DFT results

Pt2CoFe [Pmm2] by PBEsol -> volume 13 Å³ per atom
ZnCrN2 [P63mc] by PBEsol -> volume 9 Å³ per atom
Cu2GeSSe2 [Cmc2_1] by r²SCAN -> volume 20 Å³ per atom
BaTiO3 [Amm2] by SevenNet-l3i5 (machine-learned potential) -> volume 14 Å³ per atom [experiment: volume 12.87 Å³/atom (diffraction)]